DFT results

cubic ScTaAl4 in F-43m was studied in PET-OMat-S (machine-learned potential) (remark: without LO-TO splitting), where its highest-frequency Γ mode without LO–TO splitting equals 518 cm-1.
Within DFT-r2SCAN, ScRhPt2 in P4/mmm (+1% uniaxial strain along [100]) is found to have a c lattice constant of 3.984 Å, a density of 14.46 g/cm³, a mean nearest-neighbor separation of 2.785 Å, a min. Pt–1NN distance of 2.785 Å, a distance from Pt to its farthest first-shell neighbor of 2.810 Å and an average transverse strain of -0.328 %.
Within SevenNet-l3i5 (machine-learned potential), rhombohedral Mg2GaBiO6 in R3 is found to have a softest optical mode frequency at q = 0 (negative if unstable) of 161.5 cm-1.
Within DFT-PBEsol, tetragonal MgBeSn2As4 in I-4 is found to have a softest optical mode frequency at q = 0 (negative if unstable) of 64.61 cm-1.
Within DFT-r2SCAN, tetragonal CdP2 in I4_122 (remark: without LO-TO splitting) is found to have a highest-frequency Γ mode without LO–TO splitting of 446 cm-1. Experiment gives CdP2 (P43212) a highest zone-centre phonon of 465.7 cm⁻¹ (single crystal, infrared reflectance).
Within DFT-PBEsol, MgScZr2N in P4/mmm is found to have a ΔHf of -0.84 eV per atom.
Within DFT-HSE06, monoclinic CsLiSnBr4Cl2 in C2 (-1% (001) biaxial strain) is found to have a distance from Br to its farthest first-shell neighbor of 2.798 Å and a (001) out-of-plane strain of 0.863 %.
Within r2SCAN+D3(BJ), Ti3Pd2Zn in P4mm is found to have a density of electronic states g(E) within roughly 0.2 eV on either side of the Fermi level of 0.649 states/eV per atom, a spin polarization around the Fermi energy of 4.47 % and a largest single-site spin moment (m_max) of 0.729 μB.